First-principles data

crystal; space group; system; theory; heat of formation [eV per atom]; experiment
Mg3CdS4; P-43m, No. 215; -; HSEsol; -1.37; -
YGa; I41/amd, No. 141; -; r2SCAN meta-GGA; -0.76; YGa (Cmcm): formation enthalpy -140 kJ/mol, or -0.74 eV/atom (powder, high-temperature direct synthesis calorimetry)
beta-mercury sulfide; -; -; DFT (PBE); -0.15; formation enthalpy -54 kJ/mol (β, cubic)
SrRh6Sb4; P-6m2, No. 187; -; r2SCAN meta-GGA; -0.60; -
Li3BiF6; P-1, No. 2; -; r2SCAN meta-GGA; -2.89; -
Rb4MnSeCl4; P3m1; -; r2SCAN+rVV10; -1.96; -
HfCu2Ga5; I4/mmm; -; r2SCAN meta-GGA; -0.19; -
KGeCl3; R-3; -; r2SCAN+rVV10; -1.47; -
Mn5Fe2S8; I-4m2; -; r2SCAN+rVV10; -0.88; -
In2SbAs; I-42d; -; HSE06+D3; -0.20; -
TlPbBi2; P-6m2, No. 187; -; r2SCAN meta-GGA; 0.11; -
SrCaTiO4; Cmcm, No. 63; -; r2SCAN meta-GGA; -3.31; -
NaNb2O4; F-43m, No. 216; -; r2SCAN meta-GGA; -2.40; -
Na2PdTe; Fm-3m, No. 225; no spin; r2SCAN+rVV10; -0.40; -
KY2BiS6; Cm, No. 8; -; HSE06+D3; -1.52; -
K3CrBr5F; Pm, No. 6; -; r2SCAN+U; -1.83; -